formula, symmetry, system, functional, calculated smallest direct gap [eV], lab value
YAlO3 (yttrium monoaluminate), R32, ε_biax = -1% in the (0001) plane, HSE06@PBE, 6.352, -
W4Se5S3, Cm, "-3.6% biaxial strain in the (100) plane, other dimensions held", PBE+D3(BJ), 1.067, -
ordered W0.5Mo0.5Te2, P-6m2, ε_biax = +3% in the (0001) plane, r2SCAN, 0.768, -
Ga2TeSe, R3m, -1.5% biaxial strain in the (0001) plane, HSE06@PBE, 1.167, "GaTe0.5Se0.5 (alloy, monoclinic, C2/m): band gap = 1.8 eV (nanostructure, photoluminescence)"
hexagonal tripotassium antimonide, -, -, HSE06, 0.968, "band gap = 1.1 eV (hexagonal, Na3As type, n-type)"
ordered Ga0.125Al0.875N, Pmm2, +1.5% [001] uniaxial strain, rev-vdW-DF2, 3.335, -
Mg3Se2Te, P3m1, ε_biax = -1.5% in the (0001) plane, HSE06, 2.475, -
YLuTa2O8, P2, "+3% biaxial strain in the (001) plane, other dimensions held", HSE06@PBE, 6.371, -
Ag3LiCl2Br2, R-3m, at 1 GPa, GFN1-xTB (tight binding), 2.054, -
Li2AuAsS4, P-42m, -, HSE06, 1.522, -
Ge2Si3, Imm2, +1% uniaxial strain along [001], SCAN, 0.657, -
SnPb2GeF8, P4mm, cell parameters taken from Ca2SnGeF8, r2SCAN+rVV10, 3.702, -
2H-carborundum, P6_3mc, -, PBEsol+D3, 3.825, "SiC (cubic, F-43m): smallest direct gap = 6.0 eV (300 K)"
ZnSiO3, Ibam, started as C2/c, LDA, 3.706, -
wurtzite aluminium antimonide, -, ε_biax = -0.75% in the (10-10) plane, PBEsol, 0.887, "unstrained AlSb (F-43m): smallest direct gap = 2.22 eV (300 K, optical)"
HfGe2SiO8, C2/m, -, HSE06, 4.366, -
cubic perovskite lead metastannate, -, -, HSE06, 4.275, "PbSnO3 (Fd-3m): band gap = 2.8 eV (powder, UV-vis diffuse reflectance)"
HgCd2S3, Imm2, -, HSE06@PBE, 1.457, -
wurtzite indium(III) arsenide, -, -, PBE0, 1.270, "InAs (wurtzite, P63mc): band gap = 0.48 eV (nanostructure, 10 K, polarized photocurrent spectroscopy)"
TiSiO4 (titanium orthosilicate), P2_1, -, PBE, 3.655, -
rutile ZnF2, P42/mnm, -, PBEsol, 3.381, band gap = 7.0 eV
NaLiS2, P63/mmc, -1.6% uniaxial strain along [1-100], PBE0@PBE, 2.629, -
zinc-blende gallium(III) nitride, F-43m, "+2.4% biaxial strain parallel to (001), zero out-of-plane strain", PBE, 1.404, "unstrained GaN (cubic, F-43m): band gap = 3.3 eV"
ZnCd2MgSe4, R3m, cell parameters taken from MgCd2ZnS4, HSE06, 2.341, -
ZrSi5C6, P3m1, -, HSE06@PBE, 1.444, -
SnGeBi4Se8, -, two-dimensional (2D) nanosheet, PBEsol, 0.873, -
GaIn2N3, P-3m1, ε_biax = +2.25% in the (10-10) plane, GW (G0W0 from PBEsol), 1.111, -
SiO2 (silicon dioxide), Ima2, -, r2SCAN, 6.643, "SiO2 (P42/mnm): optical gap = 8.75 eV (single crystal, 290 K, optical absorption threshold)"
Ga4In4SSe7, P3m1, "+1.5% biaxial strain parallel to (0001), zero out-of-plane strain", HSE06@PBE, 0.943, -
SrTiO3 (strontium titanium oxide), I4/mcm, cell parameters taken from SrSnO3, optB88-vdW, 1.691, "unstrained SrTiO3 (I4/mcm): band gap = 3.2 eV (single crystal, 4.2 K, spectroscopic ellipsometry)"
Pt3CdO6, Cmmm, on the lattice of Pt3ZnO6, rSCAN, 0.500, -
Sn5MgO6, Cm, +1.6% [010] uniaxial strain, PBE, 1.709, -